Simulation summary

Formula  Space group  Case  experiment  Method  Result
Pt1 S1 Se1  C2/m, No. 12  -  -  rev-vdW-DF2  lattice parameter a 11.75 Å; unit-cell parameter b 3.682 Å; cell length c 6.375 Å; crystallographic density D<sub>x</sub> 8.743 g/cm³; nearest-neighbor distance averaged over all atoms 2.448 Å; lattice parameter β (conventional cell) 122.5 °
AlCu  P4/mmm  Ag substituting for Cu, under +1.5% of biaxial strain in the (001) plane, 1 in 16  -  PBEsol  lattice parameter a 2.860 Å; cell length c 3.239 Å; average distance from the impurity site to the 14 nearest atoms 2.801 Å; volume change per atom 2.194 %
MnP-type palladium monosilicide  -  -  a = 5.599, b = 3.381, c = 6.133 Å (diffraction, on the paper's own axes), density = 7.62 g/cm³ (MnP type, X-ray density)  PBEsol  lattice parameter a 5.548 Å; unit-cell parameter b 3.446 Å; cell length c 6.092 Å; crystallographic density D<sub>x</sub> 7.671 g/cm³; nearest-neighbor distance averaged over all atoms 2.432 Å; minimum distance between any two atoms 2.432 Å
Ge2N2O  Cmc21  -  a = 9.312, b = 5.755, c = 5.105 Å (diffraction, on the paper's own axes)  PBE  lattice parameter a 9.436 Å; unit-cell parameter b 5.843 Å; cell length c 5.182 Å; crystallographic density D<sub>x</sub> 4.400 g/cm³; nearest-neighbor distance averaged over all atoms 1.806 Å; minimum distance between any two atoms 1.782 Å
As3 Li4 P1 Zn4  P-43m, No. 215  Cd substituting for Zn, 1 in 8  -  PBEsol  lattice parameter a 5.876 Å; average distance from the impurity site to the 4 nearest atoms 2.630 Å; volume change per atom 2.457 %
Al1 In3 Sb4  P3m1, No. 156  -  -  PBEsol  lattice parameter a 4.537 Å; cell length c 14.94 Å
Pb1 Se4 Sn3  Pm-3m, No. 221  Ge substituting for Pb, 1 in 4  -  r2SCAN  lattice parameter a 6.015 Å; volume change per atom -1.710 %
Mo1 S3 Se1 W1  R3m, No. 160  under -1.5% of biaxial strain in the (0001) plane (on the ordered crystal's own axes)  -  rev-vdW-DF2  lattice parameter a 3.157 Å; cell length c 37.81 Å